Calculated properties

At the HSEsol level, tetragonal perovskite BaTiO3 (+0.75% (100) biaxial strain) shows a theoretical smallest direct gap of 3.622 eV. In the lab, unstrained BaTiO3 (P4mm) shows a smallest direct gap of 3.05 eV (298 K, optical absorption). At the GW (G0W0 from PBE) level, K2SeO [P6_3mc, #186] shows a theoretical smallest direct gap of 3.051 eV. At the PBE0@PBE level, NaLiS2 [P6_3/mmc, #194] (under uniaxial strain of +1.6% in the [1-100] direction, other dimensions fixed) shows a theoretical smallest direct gap of 2.719 eV. At the PBEsol level, YGaN2 [P3m1, #156] (+2.4% (0001) biaxial strain) shows a theoretical smallest direct gap of 0.572 eV. At the LDA level, K2PtCl6-type Rb2HfCl6 shows a theoretical smallest direct gap of 3.784 eV. According to HSE06@PBE, MgCdGa4O8 [F-43m, #216] has a theoretical smallest direct gap of 3.633 eV. According to PBE, CaAl2Si2-type BaCd2As2 has a theoretical smallest direct gap of 0.327 eV. Measurements on it find a band gap of 0.73 eV (powder, photoluminescence). At the HSE06@PBE level, MgZnO2 [Pm, #6] (-1% (010) biaxial strain) shows a theoretical smallest direct gap of 3.574 eV. Experimentally, MgZnO2 (alloy, P63mc) has a band gap of 4.5 eV (film). At the PBEsol level, rutile TiO2 [P42/mnm] (-1.5% biaxial strain in the (001) plane) shows a theoretical smallest direct gap of 1.807 eV. Experiment gives unstrained TiO2 (rutile, P42/mnm) a smallest direct gap of 3.2 eV. According to B3LYP, Zn2SSe [P-4m2, #115] has a theoretical smallest direct gap of 3.175 eV. According to GW (G0W0 from PBE), YGaInN3 [P3m1, #156] (with the lattice vectors of YScInN3) has a theoretical smallest direct gap of 1.607 eV. At the HSEsol level, Al2B3N5 [R3m, #160] shows a theoretical smallest direct gap of 5.102 eV. According to HSE06@PBE, ZrSi3O8 [C2, #5] has a theoretical smallest direct gap of 6.978 eV. According to GW (G0W0 from PBE), InGaAl2P4 [P3m1, #156] has a theoretical smallest direct gap of 1.929 eV. At the PBEsol level, HfSiO4 [C2, #5] (at a pressure of 4 GPa) shows a theoretical smallest direct gap of 5.229 eV. At the r2SCAN level, WHfSi2O8 [Imm2] (+2% biaxial strain in the (001) plane, other dimensions held) shows a theoretical smallest direct gap of 0.570 eV. At the HSE06 level, MgCdTe2 [P-4m2, #115] shows a theoretical smallest direct gap of 2.317 eV. According to B3PW91, In2AsP [P3m1, #156] (-1% (0001) biaxial strain) has a theoretical smallest direct gap of 1.030 eV. According to WC, CsTlF3 [Fm-3m] has a theoretical smallest direct gap of 2.259 eV. According to PBE+rVV10L, fluorite-type SiO2 has a theoretical smallest direct gap of 1.988 eV. Experiment gives SiO2 (P42/mnm) an optical gap of 8.75 eV (single crystal, 290 K, optical absorption threshold). According to GW (G0W0 from PBE), LiZnP [F-43m, #216] (-0.5% strain applied along the [001] axis) has a theoretical smallest direct gap of 2.476 eV. According to HSE06@PBE, Ca2AsCl [P3m1] (+3% biaxial strain in the (0001) plane) has a theoretical smallest direct gap of 2.513 eV. At the GW (G0W0 from PBE) level, BiScO3 [P3m1, #156] shows a theoretical smallest direct gap of 1.897 eV. At the PBEsol level, YAlIn2N4 [Pmm2] shows a theoretical smallest direct gap of 0.388 eV.